TaInK₄Cl₁₂ in R-3m, +3% biaxial strain parallel to (0001); PET-OMAD-S+D3(BJ) (machine-learned potential); strain energy 4.377 meV/atom; mean in-plane stress (negative in compression) 0.815 GPa
TaLaO₄ in Pmn2₁; r2SCAN; theoretical minimum direct band gap 4.638 eV
InTe, freestanding sheet, constrained to the InSe lattice; LDA; ionization potential 5.21 eV
Sb2Br2ClI3, sheet; MS2 (remark: doubtful); ionization potential 6.56 eV
FeAgOS in R3m; PBE; cell parameter a 3.056 Å; c-axis length 20.02 Å; ρ 6.515 g cm⁻³; average distance from each atom to its closest neighbor 2.246 Å
c-HfO₂, P = 3 GPa; SevenNet-l3i5 (machine-learned potential); atomic volume 10.8 Å³ per atom; vs measured: HfO2 (Fm-3m) at ambient pressure: volume = 11.15 Å³/atom (diffraction)
hexagonal Gd₂O₃; HSE03; theoretical bandgap 5.04 eV; vs measured: Gd2O3 (bixbyite, Ia-3): band gap = 5.3 eV
matlockite-type SrFCl in P4/nmm, +2.4% biaxial strain parallel to (001); PBEsol; strain energy 4.464 meV/atom; mean in-plane stress (negative in compression) 1.603 GPa
ordered Ba₀.₅Sr₀.₅O in R-3m, -1.5% biaxial strain parallel to (0001); PBE; effective mass of electrons 0.50 mₑ
CsBr₂F in P4/mmm; PBEsol; ΔHf -1.51 eV atom⁻¹
NiCoTi₂Ge₂ in Pmn2₁, +1.2% biaxial strain parallel to (001); PET-OMat-S (machine-learned potential); strain energy 2.679 meV/atom; mean in-plane stress (negative in compression) 2.551 GPa
LuAuGe in P63mc; PBE; cell parameter a 4.448 Å; c-axis length 7.170 Å; ρ 12.02 g cm⁻³; average distance from each atom to its closest neighbor 2.751 Å; distance from lutetium to the closest atom in its first coordination shell 2.946 Å; first-shell Lu bond distance (max.) 3.585 Å; vs measured: a = 4.377, c = 7.117 Å (single crystal, 295 K, single-crystal X-ray diffraction)